Calculated properties

GGA-PBE predicts that the monoclinic Na<sub>2</sub>CoRuO<sub>4</sub> (010) surface (space group C2/m) (6.1-Å-thick slab) has a WF of 3.4 eV.
GGA-PBEsol predicts that rhombohedral Ca<sub>2</sub>NBr (calcium nitride bromide) (space group R-3m) (biaxially strained by +2.25% in the ordered crystal's own (0001) plane) has a unit cell dimension a of 3.744 Å and a unit-cell edge length c of 20.20 Å. When unstrained Ca2NBr (R-3m) is measured, a = 3.717, c = 21.558 Å.
HSEsol predicts that the trigonal Ga<sub>3</sub>SbAs<sub>2</sub> (11-20) surface (space group P3m1) (4.2-Å-thick slab) has an E<sub>vac</sub> − E<sub>CBM</sub> of 3.7 eV.
GGA-PBEsol predicts that orthorhombic HfSiO<sub>4</sub> (hafnium(IV) silicate) (space group Cmmm) has a cell volume per atom of 10 A^3/atom. Experimentally, HfSiO4 (I41/amd) has a volume of 10.73 Å³/atom (diffraction).
MACE-MPA-0 (machine-learned potential) gives monoclinic TiGeAs<sub>2</sub>O (space group P2<sub>1</sub>) (remark: doubtful: it relaxed to a cell whose proportions differ from the given one's by over 8%) a modulus of rigidity (Hill average) of 11.53 GPa, a VRH Young's modulus of 29.21 GPa, a largest normal-mode wavenumber at the simulation cell's Brillouin-zone center of 685.6 1/cm, a ΔE<sub>mix</sub> vs. Cmc21 Ge<sub>2</sub>As<sub>2</sub>O and Cmc21 Ti<sub>2</sub>As<sub>2</sub>O of 57.96 meV per atom, a Voigt-Reuss-Hill Poisson ratio ν<sub>VRH</sub> of 0.267 and a longitudinal sound speed in the polycrystalline material of 2.948 km s⁻¹.
DFT-LDA predicts that the neutral Va<sub>Al</sub> defect (site 5 of 5) in trigonal GaAl<sub>5</sub>PAs<sub>5</sub> (space group P3m1) (36-atom supercell) has an electronic DOS in a window of about ±0.4 eV centered on the Fermi energy of 0.360 states/eV per atom.
PBE+D3(BJ) gives a sheet of tetragonal CdCl<sub>2</sub> (cadmium dichloride) (space group P-4m2) (layer number N = 1) (remark: doubtful) a directional harmonic mean hole mass ⟨1/m<sub>h</sub>*⟩⁻¹ of 1.721 mₑ.
DFT-LDA predicts that a sheet of Fe2AsI (space group P4mm) (2 layers) has a magnetic moment of 1.2 Bohr magnetons per atom.
GGA-PBEsol gives the (100) surface of TeSe (space group C2) (22.3 Å film) an E<sub>vac</sub> − E<sub>CBM</sub> of 4.8 eV.
GGA-PBEsol predicts that MgZnS2 (space group P-4m2) has a ΔE<sub>mix</sub> vs. F-43m ZnS and F-43m MgS of 15.32 meV per atom.
SCAN gives the ZB gallium monoarsenide (110) surface (4.0-Å-thick slab) (remark: doubtful: it includes the strain energy of another functional's geometry) a surface energy γ of 0.6 J/m2. Experimentally, the (110) surface of GaAs (F-43m) has a surface energy of 0.76 J/m² (single crystal, (110) face, double cantilever beam).
GGA-PBE gives the (001) surface of C49 TiSi2 (space group Cmcm) (3.6 Å film) a surface energy γ of 1.7 J/m2.
GGA-PBE gives the (010) surface of PdNiSi2 (space group Pmc21) (17.8 Å film) a surface energy γ of 1.7 J/m2.
GGA-PBEsol gives IrBi₂(010) surface (space group P2₁/c, No. 14) (slab thickness = 6.8 Å) a mean nearest-neighbour (NN) spacing of 2.666 Å, a slab thickness d between the centres of the outermost atoms of 5.373 Å and a closest atom–atom distance of 2.639 Å.
GGA-PBE gives the neutral C<sub>i</sub> defect in tetragonal V<sub>2</sub>H (divanadium hydride) (space group I4<sub>1</sub>/amd) (24-atom supercell) an electronic DOS in a window of about ±0.4 eV centered on the Fermi energy of 0.579 states/eV per atom.
DFT-LDA gives the columbite titanium(IV) oxide (100) surface (9.2-Å-thick slab) a theoretical energy band gap of 2.4 eV. Experiment gives TiO2 (Pbcn) an optical gap of 3.18 eV (nanostructure, roughly, taken as an indirect gap, at an unstated temperature, by EELS and diffuse reflectance, on a nanocrystalline powder).